DFT results

| Compound | Space group | Case | experiment | Method | V/N [A^3/atom] |
|---|---|---|---|---|---|
| monoclinic ZrMgLiNaSe<sub>4</sub> | P2/m | -0.5% [100] uniaxial strain | - | PBEsol | 21 |
| tetragonal Zn<sub>4</sub>BeS<sub>3</sub>Se<sub>2</sub> | I-4m2 | - | - | r2SCAN | 20 |
| CsBr3 | R-3m | - | - | r2SCAN | 59 |
| SrLi2SiTe4 | #23 | - | - | HSE06 | 30 |
| In2Al4P3Sb3 | P-4m2 | - | - | r2SCAN | 26 |
| rhombohedral ZnSnO<sub>3</sub> (zinc tin trioxide) | R32 | - | - | rigid-ion Morse (force field) | 11 |
| Cd2Ge2PBi2As | P1 | P1 order with 67% unlike pairs | - | PBEsol | 28 |
| W4CuAgGa2 | Pm | - | - | r2SCAN | 15 |
| monoclinic AlTa<sub>5</sub> | C2/m | - | - | HISS | 18 |
| Mg2Pd6B | Fm-3m | +1.5% uniaxial strain along [110] | - | MS-PBEl | 15 |
| CsScFe2F10 | Pmma | - | - | PBE+U | 14 |
| Ba2SrMnO6 | Fm-3m | - | - | PBEsol | 14 |
| hexagonal Ga<sub>3</sub>ScC<sub>3</sub> | P6<sub>3</sub>/mmc | - | - | PET-OMat-S (machine-learned potential) | 12 |
| Ba3GeO | Pm-3m | - | - | LDA | 29 |
| Nb2Os3Sn2 | R3m | -3% uniaxial strain along [0001] | - | r2SCAN | 18 |
| YGeTeO6 | P312 | - | - | PBEsol | 13 |
| NbGeO4 | Cmmm | -2% biaxial strain in the (001) plane | - | BEEF-vdW | 11 |
| HfTiSi4 | F222 | +1.2% biaxial strain in the (001) plane | - | MACE-MPA-0 (machine-learned potential) | 15 |
| orthorhombic CSi<sub>5</sub> | C222 | +1.5% (010) biaxial strain | - | MS0 | 17 |
| tetragonal CdS (cadmium(II) sulfide) | P4<sub>2</sub>/mnm | - | CdS (F-43m): volume 24.81 Å³/atom (diffraction) | r2SCAN | 27 |
| AgCu2GaS4 | Pmn21 | -3% uniaxial strain along [001] | - | PET-OMAD-S (machine-learned potential) | 19 |
| trigonal Pt<sub>2</sub>RuTiSi<sub>5</sub> | P3m1 | -0.75% [0001] uniaxial strain | - | r2SCAN | 16 |
| CaSnZn2O4 | P2/m | - | - | PBEsol | 12 |
| hexagonal AlB<sub>2</sub> (aluminium diboride) | P6/mmm | - | - | HSE12s | 8 |